Compound; Space group; System; Theory; Remark; Electron band mass [m0]; observed
trigonal Mg4SnSiO8; P3m1; +1.5% axial strain along [0001] at fixed cross-section; DFT (PBEsol); -; 0.40; -
goethite (HFeO2); Pnma; +1.5% uniaxial strain along [100], other dimensions held; DFT (PBE); -; 2.54; -
ZrTiO4; Cmmm; +2% biaxial strain in the (001) plane, other dimensions held; DFT (PBE); doubtful; 0.96; -
rhombohedral magnesium metagermanate; R32; -; DFT (PBEsol); -; 0.30; -
rhombohedral GaB4N5; R3m; under biaxial strain of -1% in the (10-10) plane; DFT (r2SCAN); -; 0.47; -
monoclinic Ge2SiN4; Cc; -; DFT (PBEsol); -; 0.30; -
MgZnSe2; Cm; +2.4% uniaxial strain along [001]; DFT (PBE); -; 0.14; -
trigonal TiSiC2; P3m1; under biaxial strain of -1% in the (0001) plane; DFT (PBEsol); -; 0.90; -
AgHF2; R-3m; -; DFT (PBEsol); -; 0.55; -
cubic hafnium(IV) silicate; F-43m; -; DFT (PBE); -; 0.65; -
pyrochlore yttrium digermanate; Fd-3m; +2.4% axial strain along [111] at fixed cross-section; LAK; -; 0.34; -
rhombohedral Li2TaNbO6; R-3; (0001) in-plane biaxial strain of +4.5%, no out-of-plane cell relaxation; DFT (PBEsol); doubtful; 0.55; -
trigonal Al4TeSe2S; P3m1; at the lattice parameters of Ga4TeSe2S; PBE+D3(BJ); -; 0.42; -
cubic RbSrLaWO6; F-43m; -; DFT (PBE); -; 0.70; -
CdMnCl4; -; sheet, -1% uniaxial strain in its plane, at right angles to a shortest lattice vector; DFT (PBEsol); doubtful: the result may have an error that comes from the set-up or the analysis; 1.64; -
Al3As2Sb; P3m1; +1% biaxial strain in the (0001) plane, other dimensions held; WC; doubtful: the gap is so narrow that the bands may be inverted; 0.19; -
tetragonal MgGeZn2O4; P-42m; -; DFT (PBE); doubtful; 0.52; -
hexagonal Al2SeS; P-6m2; -; DFT-LDA; doubtful; 0.70; -
monoclinic Sb2AlP2As; Cm; at the lattice parameters of Sb2GaP2As; PBE+D3(BJ); doubtful: the gap is so narrow that the bands may be inverted; 0.35; -
orthorhombic CsNbWO6; Imma; (100) in-plane biaxial strain of +4.5%, no out-of-plane cell relaxation; DFT (PBEsol); -; 0.87; -
monoclinic LuScSi2O7; C2; under biaxial strain of -0.8% in the (010) plane; DFT (PBE); -; 2.42; -
trigonal MgZnTe2; P3m1; -; PBE+D3; -; 0.12; -
hexagonal MoSSe; P-6m2; (0001) in-plane biaxial strain of +3%, no out-of-plane cell relaxation; vdW-DF-C09; doubtful: the gap is so narrow that the bands may be inverted; 0.58; -
monoclinic YAlTaNbO8; P2; +2% uniaxial deformation along [010]; DFT (PBEsol); -; 4.67; -
Cs2LiVO4; Cmc21; +2% biaxial strain in the (001) plane; PBE+U; doubtful; 4.15; -
Ga4Te2SeS; P3m1; -; PBE+D3(BJ); -; 0.15; -
monoclinic Mg4CdZnO6; P2/m; -; DFT-LDA; -; 0.31; -
monoclinic Ga2GeSiO7; Cm; -; SCAN; -; 0.33; -
rocksalt gallium mononitride; Fm-3m; +1.6% axial strain along [111] at fixed cross-section; DFT (PBE); doubtful: the gap is so narrow that the bands may be inverted; 0.21; unstrained GaN (P63mc): electron mass = 0.22 m_e (300 K, experimental literature value)
hexagonal Be2YN2Cl; P-6m2; under biaxial strain of -1.6% in the (0001) plane; DFT (PBEsol); -; 0.97; -
Hf2Se3S; -; sheet, +0.8% uniaxial strain along a shortest lattice vector; DFT (PBE); -; 0.34; -
rhombohedral In2GaAlO6; R3; -; RPBE; -; 0.20; -